DFT results

HISS gives GaLa₂Te (No. 123) a volume of 32.8 Å³/atom.
vdW-DF3-opt1 predicts that 2H-S₂W (biaxial ε_∥ = -2%, (0001) plane) has a volume of 17.3 Å³/atom. When unstrained S2W (P63/mmc) is measured, the volume is 17.68 Å³/atom (diffraction).